With DFT (PBEsol), we obtain for tungsten molybdenum oxide (W$_3$MoO$_{12}$) in P4, tetragonal (-3.6% equibiaxial strain in (100), other strain components zero) a calculated bandgap energy of 0.80 eV.
Experimentally, unstrained Ba2ScTaO6 (Fm-3m) has a band gap of 4.66 eV (powder, diffuse reflectance). With rSCAN, we obtain for barium scandium tantalum oxide (Ba$_2$ScTaO$_6$) in P4/mmm, tetragonal (+0.5% uniaxial deformation along [100]) a calculated bandgap energy of 1.47 eV.
Calculations on a sheet of In2Te3 with r2SCAN meta-GGA yield a calculated bandgap energy of 0.00 eV.
Calculations on zirconium niobium nitride (ZrNb$_5$N$_6$) in R32, rhombohedral (P = 3 GPa) with r2SCAN meta-GGA yield a calculated bandgap energy of 0.00 eV.